How well do first-principles methods describe C6H9ClCuN2O4 (P-1)?

Volume: expt.: 10.00 Å³/atom (296 K, diffraction) | calculated: r²SCAN+rVV10 9.29 Å³/atom